First-principles data

ScCrC2 (No. 194) | DFT (PBE) | electronic density of states near the Fermi level (within about 0.2 eV) 0.461 states/eV per atom
NaAgCl2 (No. 10) | DFT (PBE) | lattice constant a 6.843 angstrom | unit-cell edge length b 4.019 angstrom | unit-cell edge length c 9.816 angstrom
(1 1 0) beta-NiAl surface, thickness t = 12.3 Å | revPBE | work function 4.67 eV [measured: work function = 4.81 eV (CsCl structure (B2), (110) face, photoemission low-energy cutoff)]
3R-MoSe2 (No. 160) | PBE+D2 (remark: doubtful: it includes the strain energy of another functional's geometry) | formation energy -0.66 eV atom⁻¹ [measured: MoSe2 (P63/mmc): formation enthalpy = -234.4 kJ/mol, or -0.8098 eV/atom (298 K, fluorine combustion calorimetry)]